Computed values

* rhombohedral β-CuCNS, +1% axial strain in the [11$\bar{2}$0] direction: r2SCAN volume per atom 17.0 Å³/atom [experiment: unstrained CuCNS (Pbca): volume = 16.53 Å³/atom (diffraction)]
* BaCaZn [I4mm, No. 107]: r2SCAN volume per atom 36.2 Å³/atom
* TiGeO4 [I-4m2]: HSE06 (remark: doubtful: it includes the strain energy of another functional's geometry) heat of formation -2.45 eV per atom
* ScPd$_2$Sb [I4/mmm, No. 139]: PBEsol (remark: without LO-TO splitting) highest-frequency Γ mode without LO–TO splitting 222 1/cm
* ordered Ta$_{0.2}$Nb$_{0.8}$N [P$\bar{6}$m2, No. 187]: PET-MAD-S 1.6 (machine-learned potential) volume per atom 10.9 Å³/atom
* AgCuAsO$_4$ [I$\bar{4}$, No. 82], +3% [100]/[001] shear strain: r2SCAN-L net magnetic moment μ 0.14 μB/atom
* Al$_2$BP$_2$As [P3m1, No. 156], under biaxial strain of -1% in the (10$\bar{1}$0) plane: PBEsol energy difference ΔE with respect to the unstrained lattice 2.446 meV atom⁻¹, average of the two in-plane principal stresses (tension taken as positive) -2.143 GPa
* PbV$_2$O$_6$ (lead metavanadate) [C2/m, No. 12]: MACE-MPA-0 (machine-learned potential) (remark: doubtful: it relaxed to a cell whose proportions differ from the given one's by over 8%) lowest optical-branch frequency at the BZ center (negative for an imaginary mode) 57.21 1/cm